DFT results

When Hf5ZrAuSn (Pmm2, No. 25) is calculated with PBEsol, the bulk modulus B0 is 127 GPa.

When Sc5Ni3 (P4/mmm, No. 123) is calculated with r2SCAN (remark: without LO-TO splitting), the ω_max(Γ) is 255 cm⁻¹.

When Y3ScO (Pm-3m, No. 221) is calculated with MS2 (remark: doubtful: it includes the strain energy of another functional's geometry), the formation energy per atom is -1.14 eV atom⁻¹.

When CaNi3 (R-3m, No. 166) is calculated with OFR2, the formation energy per atom is -0.06 eV atom⁻¹.

When Mg2CuGaSe4 (I-42m, No. 121) is calculated with PBEsol, the bulk modulus B0 is 57 GPa.

When ordered Ca0.5Sr0.5Au2 (C2/m, No. 12) is calculated with r2SCAN, the density of electronic states g(E) within roughly 0.4 eV on either side of the Fermi level is 0.321 states/eV per atom and the highest phonon frequency at q = 0 for the cell used in the calculation is 176.9 cm⁻¹.

We ran PBEsol on MgCdGe2P4 (I-4, No. 82) and found that its bulk modulus B0 is 71 GPa.

When W2V3 (Fmmm, No. 69) is calculated with PBEsol, the volume is 14.1 Å3/atom.

We ran DD-r2SCANH on NaBeAs (P6_3/mmc, No. 194) and found that its calculated electronic band gap is 2.26 eV.

We ran PET-MAD-S 1.6 (machine-learned potential) on In2GaAl2N5 (R3m, No. 160) and found that its Voigt–Reuss–Hill shear modulus is 83.63 GPa, its Young's modulus (Voigt–Reuss–Hill average) is 215.9 GPa, its single-crystal elastic constant C11 is 302.6 GPa, its single-crystal elastic constant C12 is 108.3 GPa, its single-crystal elastic constant C13 is 89.09 GPa and its single-crystal elastic constant C33 is 375.7 GPa.

We ran HSE06 on Na2PdH6 (Fm-3m, No. 225) and found that its calculated direct gap Eg,dir is 4.672 eV.

We ran PBEsol on SrPbS2O8 (P-3m1, No. 164) and found that its lowest optical-branch frequency at the BZ center (negative for an imaginary mode) is -73.49 cm⁻¹, its direction-averaged optical dielectric constant is 2.941, its static refractive index n(0) averaged over directions is 1.715 and its optical anisotropy Δn (ne − no) is 0.050.

When chalcopyrite CuInS2 (I-42d) (-1% biaxial strain in the (100) plane) is calculated with PBEsol, the E(ε) − E(0) is 0.979 meV/atom and the average in-plane stress (tensile positive) is -0.762 GPa.

When SnH4 (C2/c, No. 15) (under an applied pressure of 2 GPa) is calculated with HSE06+D3, the calculated electronic band gap is 5.20 eV.

We ran vdW-DF-cx on spinel CdIn2O4 (-2% (110) biaxial strain) and found that its volume is 14.0 Å3/atom. In the lab, unstrained CdIn2O4 (Fd-3m) shows a volume of 13.75 Å³/atom (diffraction).

When FeSi-type RuGe (under uniaxial strain of -3% in the [001] direction) is calculated with LDA, the E(ε) − E(0) is 6.820 meV/atom and the uniaxial normal stress (compression negative) is -5.197 GPa.

When CaS2O6 (R3, No. 146) is calculated with r2SCAN+D3(BJ), the CBM effective mass is 0.98 m₀.

When CsBr (P63/mmc) is calculated with HSE06, the lowest optical-branch frequency at the BZ center (negative for an imaginary mode) is 36.40 cm⁻¹.

When MgCuTeF (P4/nmm, No. 129) is calculated with SCAN+rVV10, the formation energy per atom is -1.49 eV atom⁻¹.

When MnCu2Ga (Fm-3m, No. 225) is calculated with PBEsol, the volume is 12.5 Å3/atom.

When Zn3InAlSe5S (R3) is calculated with optB88-vdW, the CBM effective mass is 0.14 m₀.

We ran HSE06+BSE on GaAlB3N5 (R3m) (at 5 GPa) and found that its lowest direct exciton binding energy is 0.499 eV, its spectral position of the lowest-energy bright exciton is 4.161 eV and its refractive index at 589 nm including excitonic effects is 2.182.

We ran HSE06 on Rb2HfClBr5 (I4mm, No. 107) and found that its calculated electronic band gap is 4.33 eV.

We ran PBEsol on LiRhF6 (R-3, No. 148) and found that its lowest optical-branch frequency at the BZ center (negative for an imaginary mode) is 82.80 cm⁻¹.